Simulation summary

With SevenNet-l3i5 (machine-learned potential), we obtain for TiEuO₃ (space group Pm-3m, #221) (+1.5% equibiaxial strain in (001)) a cell volume per atom of 12 A^3/atom. In the lab, unstrained TiEuO3 (Pm-3m) shows a volume of 11.91 Å³/atom (diffraction).
Calculations on TiS₂ (space group P-3m1, #164) (+2% equibiaxial strain in (0001)) with r²SCAN+rVV10 yield a cell volume per atom of 20 A^3/atom. In the lab, unstrained TiS2 (P-3m1) shows a volume of 18.96 Å³/atom (diffraction).
With GFN1-xTB (tight binding), we obtain for MoW₂TaSe₈ (space group P3m1, #156) a cell volume per atom of 19 A^3/atom.
With GGA-PBE, we obtain for WTeO6 (space group Fm-3m) a cell volume per atom of 14 A^3/atom.
With GFN1-xTB (tight binding), we obtain for Sn₂Ge₅C (space group P3m1, #156) a cell volume per atom of 22 A^3/atom.
With SevenNet-l3i5 (machine-learned potential), we obtain for CuLiO (space group Cmme, #67) a cell volume per atom of 13 A^3/atom. When CuLiO (I4/mmm) is measured, the volume is 11.50 Å³/atom (diffraction).
Calculations on PdNi3SiGe3 (space group Pm) with GGA-PBEsol yield a cell volume per atom of 13 A^3/atom.
With MACE-MPA-0 (machine-learned potential), we obtain for LaScTa2O8 (space group I-4) a cell volume per atom of 13 A^3/atom.